Calculated properties

compound & symmetry & system & theory & remark & result & experimental value \\
\hline
PdNi2 & P-3m1 & - & SevenNet-l3i5 (machine-learned potential) & - & elastic stiffness constant C$_{44}$ 54.03 GPa; isotropic Poisson ratio (VRH) 0.336; polycrystalline P-wave velocity 5.153 km/s; speed of sound (shear waves, polycrystal) 2.563 km/s; θ$_{D}$^el 367.3 K & - \\
chalcopyrite-type ZnSnSb$_{2}$ & - & (110)-oriented surface, 4.4 Å film & revPBE+D3(BJ) & doubtful: it includes the strain energy of another functional's geometry & γ$_{surf}$ 0.64 J m⁻² & - \\
Mo$_{3}$Re & No. 123 & - & DFT-PBEsol & - & density of states within about 0.4 eV of the Fermi energy 0.809 states/eV per atom; Hill shear modulus 132.7 GPa; polycrystalline Young's modulus (Hill) 348.2 GPa; elastic stiffness constant C$_{11}$ 480.2 GPa; elastic stiffness constant C$_{12}$ 230.1 GPa; elastic stiffness constant C$_{13}$ 217.4 GPa & - \\
Sn2GeSi & P3m1 & (11-20) surface, 4.2 Å film, hydrogen-capped & DFT-r2SCAN & - & electron affinity 2.94 eV & - \\
ZrNbN2 & P-6m2 & neutral N interstitial, 36-atom cell & DFT-r2SCAN & - & density of states within about 0.4 eV of the Fermi energy 0.337 states/eV per atom & - \\
La$_{3}$LuO$_{6}$ & No. 8 & (010)-oriented surface, 3.8 Å film & DFT-r2SCAN & - & average nearest-neighbor distance 2.205 Å; slab thickness d between the centres of the outermost atoms 3.295 Å; minimum distance between any two atoms 2.062 Å & - \\
TiSnS2Se2 & Cm & - & r2SCAN+D3(BJ) & - & density of states within about 0.2 eV of the Fermi energy 0.193 states/eV per atom & - \\
HfSiC$_{2}$ & No. 160 & - & DFT-PBEsol & - & mean atomic volume 13.0 Å3/atom & - \\
In$_{3}$Ga$_{2}$As$_{5}$ & No. 8 & neutral lithium interstitial, 30-atom cell, from the pure elements & DFT-PBEsol & doubtful & formation enthalpy -0.22 eV & - \\
Zn$_{3}$InGaO$_{6}$ & No. 160 & - & HSE06@PBE & - & calculated maximum gap around the Fermi energy 2.875 eV; calculated HOMO-LUMO energy gap ΔE$_{HL}$ 2.875 eV & Zn3InGaO6 (amorphous): optical gap = 2.95 eV (298 K, nominal target composition, film Zn content differs, Tauc plot) \\
SnGe$_{2}$Si$_{3}$N$_{8}$ & No. 6 & substitutional antimony on the germanium site (site 1 of 2), 1 in 4 & PBEsol+D3(BJ) & doubtful: it includes the strain energy of another functional's geometry & energy of substitution 3.45 eV & - \\
In$_{2}$PSb & No. 166 & - & MACE-MPA-0 (machine-learned potential) & - & bulk modulus 55 GPa & - \\
WSn$_{2}$ & No. 180 & (0001)-oriented surface, 10.0 Å film & DFT-r2SCAN & - & γ$_{surf}$ 1.00 J m⁻² & - \\
SiGe & No. 8 & - & HSE06@PBE & - & calculated maximum gap around the Fermi energy 1.070 eV; calculated HOMO-LUMO energy gap ΔE$_{HL}$ 1.070 eV & Si0.5Ge0.5 (alloy, amorphous): optical gap = 1.45 eV (film, hydrogenated a-Si,Ge:H, about 50 at.% Ge, glow discharge, Tauc plot) \\
MnFeCo & No. 107 & (100)-oriented surface, 4.2 Å film & DFT-PBEsol & - & density of states within about 0.2 eV of the Fermi energy 1.346 states/eV per atom & - \\
Nb2Cr2CN & P4mm & - & SevenNet-l3i5 (machine-learned potential) & - & ΔE$_{f}$ -0.54 eV per atom & - \\
Ti$_{2}$IrNiSi$_{2}$ & No. 31 & (100)-oriented surface, 7.4 Å film & DFT-r2SCAN & - & density of states within about 0.2 eV of the Fermi energy 0.722 states/eV per atom & - \\
Ga$_{2}$AlPAs$_{2}$ & No. 119 & substitutional mercury on the aluminum site, 1 in 5 & DFT-PBEsol & - & lattice parameter a 3.972 Å; c 16.84 Å; average nearest-neighbor distance at the 4-coordinate dopant site 2.575 Å; volume change per atom 1.238 % & - \\
InGaAl2N4 & Cm & (010) surface, 8.1 Å film & DFT-r2SCAN & - & γ$_{surf}$ 1.91 J m⁻² & - \\
diamond cubic Si & No. 227 & (111)-oriented surface, 9.5 Å film, hydrogen-capped & DFT (LDA) & - & electron affinity 3.92 eV & - \\
hexagonal CsCdBr$_{3}$ & - & (10$\bar{1}$0)-oriented surface, 13.2 Å film & DFT-r2SCAN & - & calculated lowest direct bandgap 3.726 eV & bulk CsCdBr3 (P63/mmc): optical gap = 4.1 eV (experimental value quoted from earlier work) \\
laitakarite (Bi$_{4}$Se$_{3}$) & - & substitutional antimony on the bismuth site (6-fold site), 1 in 16 & HSE03 & - & calculated HOMO-LUMO energy gap ΔE$_{HL}$ 0.141 eV & - \\
Al$_{4}$SiO$_{8}$ & No. 12 & - & rigid-ion Morse (force field) & - & Hill shear modulus 100.2 GPa; polycrystalline Young's modulus (Hill) 258.1 GPa; isotropic Poisson ratio (VRH) 0.288; polycrystalline P-wave velocity 9.604 km/s; speed of sound (shear waves, polycrystal) 5.237 km/s; θ$_{D}$^el 829.0 K & - \\
Al$_{2}$PAs & No. 8 & (010)-oriented surface, 7.9 Å film & PBE+D3 & - & electron affinity 4.11 eV & - \\
TiPdSi$_{2}$ & No. 26 & - & DFT-PBEsol & - & ΔE$_{f}$ -0.56 eV per atom & - \\
2H-SiC & P63mc & B substituting for C, 1 in 18 & PET-OMat-S (machine-learned potential) & - & energy of substitution 1.90 eV & - \\
Mg$_{3}$CuCl$_{8}$ & No. 10 & - & PBE+D3(BJ) & - & calculated band gap E$_{g}$ 0.00 eV & - \\
HgZnSTe & No. 160 & substitutional chlorine on the sulfur site (next to 4 Hg), 1 in 8 & DFT-PBE & - & lattice parameter a 4.322 Å; c 42.91 Å; average nearest-neighbor distance at the 4-coordinate dopant site 3.021 Å; volume change per atom 2.568 % & - \\
Cr$_{3}$Ge & No. 223 & neutral germanium vacancy, 32-atom cell & DFT-PBEsol & - & average displacement of first-nearest-neighbor atoms away from the defect site -0.087 Å; largest displacement of a host atom 0.087 Å & - \\
Hf$_{4}$TiC$_{5}$ & No. 12 & - & DFT-PBE & - & density of states within about 0.2 eV of the Fermi energy 0.136 states/eV per atom & - \\
PNbO$_{4}$ & No. 33 & - & DFT (LDA) & - & CBM effective mass 0.81 m₀ & - \\
LiSr$_{2}$Ge$_{3}$ & No. 58 & (010)-oriented surface, 5.9 Å film & PET-OMat-S (machine-learned potential) & - & γ$_{surf}$ 0.35 J m⁻² & - \\